Calculated properties

Li3 Zn1 (P4/mmm) by LDA (VWN) -> DOS near EF (about ±0.2 eV) 0.438 states/eV per atom
SbAsN6 (R3) by PBEsol -> lowest q = 0 optical phonon frequency ν_opt (minus sign if imaginary) 121.9 1/cm
Y2FeZnC (P4/mmm), +3.6% uniaxial strain along [110] by vdW-DF3-opt1 -> calculated VBM–CBM gap 0.0 eV
rhombohedral aluminum carbide, -1.5% uniaxial strain along [1-100] by r2SCAN -> strain-induced change in total energy 2.488 meV per atom, σ (uniaxial, tension positive) -4.701 GPa
Ca1 H6 Lu1 Na1 (P-6) by r2SCAN -> lowest q = 0 optical phonon frequency ν_opt (minus sign if imaginary) 44.44 1/cm, average electronic part of the relative permittivity 4.197, zero-frequency electronic refractive index (directional average) 2.049, birefringence (ne − no) 0.034
Sc2GeTe (R-3m) by HSE06 -> DOS near EF (about ±0.2 eV) 0.105 states/eV per atom
Ta5 W1 (Cmmm) by PBEsol -> lowest q = 0 optical phonon frequency ν_opt (minus sign if imaginary) 92.62 1/cm
1T-niobium ditelluride (P-3m1), at 1 GPa by r²SCAN+D3(BJ) -> unit-cell parameter a 3.670 Å, c 6.727 Å, calculated density 7.366 g/cm3, average nearest-neighbor distance 2.789 Å, shortest Te nearest-neighbour distance 2.789 Å, largest Te–ligand distance in the first coordination shell 2.789 Å; vs measured: NbTe2 (P-3m1): a = 3.66 Å (nanostructure); NbTe2 (hexagonal) at ambient pressure: density = 7.6 g/cm³ (298 K)
Ge1 Lu2 Mg1 O6 (R3), on the lattice of MgIn2GeO6 by AM05 -> calculated lowest direct band-gap energy E_dir 4.131 eV
orthorhombic lanthanum tantalate, -3.6% biaxial strain in the (010) plane by PBEsol (remark: without LO-TO splitting) -> ω_max(Γ) 838 1/cm; vs measured: unstrained LaTaO4 (P21/c): highest zone-centre phonon = 832 cm⁻¹ (polycrystal, 97.5% dense, infrared reflectivity fit)
Bi1 Cs1 Na2 (Fm-3m) by HSE06 -> calculated lowest direct band-gap energy E_dir 0.508 eV
Fe1 Ti4 (I4/m) by HSEsol -> calculated VBM–CBM gap 0.0 eV
Ag1 Ba1 Ga3 (I4mm), +1.6% biaxial strain in the (001) plane by BLYP -> DOS near EF (about ±0.2 eV) 0.510 states/eV per atom, average in-plane stress (tensile positive) 0.744 GPa
Mg1 S2 Te1 Zn2 (P3m1) by M06-HF -> calculated lowest direct band-gap energy E_dir 6.532 eV
As1 Ca1 Mg1 P1 Sr1 (Cmc21) by LDA -> calculated lowest direct band-gap energy E_dir 1.148 eV
Au2 Cs3 P2 Rb1 (Pm) by r2SCAN -> calculated VBM–CBM gap 0.9 eV